DFT results

We ran SevenNet-0 (machine-learned potential) on RuCo2PtAl4 (No. 65) and found that its bulk modulus is 194 GPa.
When InGa2AlSb4 (R3m) is calculated with PET-MAD-S 1.6 (machine-learned potential), the bulk modulus is 47 GPa.
We ran PET-OMat-S (machine-learned potential) on hexagonal trisodium antimonide (No. 194) and found that its bulk modulus is 18 GPa.
We ran DFT (r2SCAN) on YSc2N3 (P-3m1) and found that its bulk modulus is 195 GPa.
We ran PET-OMAD-S (machine-learned potential) on W2NbCN2 (No. 156) and found that its bulk modulus is 337 GPa.
We ran DFT (PBEsol) on NbP (I41md) and found that its bulk modulus is 203 GPa. In the lab, it shows a bulk modulus of 207 GPa (synchrotron XRD in a diamond anvil cell).
We ran PET-MAD-S 1.6 (machine-learned potential) on LaAuGa3 (No. 119) and found that its bulk modulus is 81 GPa.
When SiGe (No. 8) is calculated with DFT (PBEsol), the bulk modulus is 82 GPa.
When B2 NiMn is calculated with PET-OMat-S (machine-learned potential), the bulk modulus is 163 GPa.
We ran DFT (r2SCAN) on SrAlSiH (No. 156) and found that its bulk modulus is 56 GPa.
When Li2TiWO6 (No. 146) is calculated with DFT (PBEsol), the bulk modulus is 94 GPa.
When Cd2SeTe (No. 160) (using the Hg2SeTe cell parameters) is calculated with MACE-MPA-0 (machine-learned potential), the bulk modulus is 33 GPa.